Computed values

With r²SCAN, we obtain for tetragonal TcSi2 (I4/mmm) a formation energy of -0.35 eV per atom.
With r²SCAN, we obtain for monoclinic W3Ge2 (P21/m) (no spin) a formation energy of 0.16 eV per atom.
Calculations on the (001) face of tetragonal GdTi4Fe5 (P4/m) with r²SCAN yield a surface energy of 1.84 J/m².
With r²SCAN+U, we obtain for monoclinic GaV3O8 (Cm) a volume of 11.4 Å³ per atom.
With r²SCAN, we obtain for hexagonal YCo3Cu2 (P6/mmm) a formation energy of -0.09 eV per atom.
Calculations on tetragonal LuMnCoSi2 (P4/nmm) with r²SCAN yield a density of 7.89 g/cm³, an energy above competing phases of 2 meV/atom, a cohesive energy of 5.00 eV/atom and a states at Fermi level of 0.39 per eV per atom.
Calculations on Zn3AlCrN4 (P1) with r²SCAN (remark: the magnetic order is undecided) yield a magnetic moment of 0.12 μB per atom.
Calculations on Mg5B4 (R-3m) with r²SCAN yield a volume of 13.6 Å³ per atom.
Calculations on orthorhombic DyMnSi (Cmcm) with r²SCAN (remark: 4f moments left out) yield a largest atomic moment of 4.16 μB, a magnetisation of 0.00 T, a size of the spin polarisation at Fermi level of 0.00 % and a lead of parallel spins over the best other order of -87.2 meV per magnetic atom. Measurements on DyMnSi (Pnma) find an ordered moment of 9.1 μB (for Dy, 2 K, powder neutron diffraction).
Calculations on tetragonal Cu3Zn3In (P4/nmm) with r²SCAN yield a formation energy of -0.08 eV per atom.
Calculations on monoclinic Pt2Au2ZrO5 (Pm) with r²SCAN yield a density of 12.12 g/cm³, an energy above competing phases of 74 meV/atom and a states at Fermi level of 0.12 per eV per atom.
Calculations on LaRhGa4Ge2 (P4/mmm) with r²SCAN yield a magnetic moment of 0.00 μB per atom.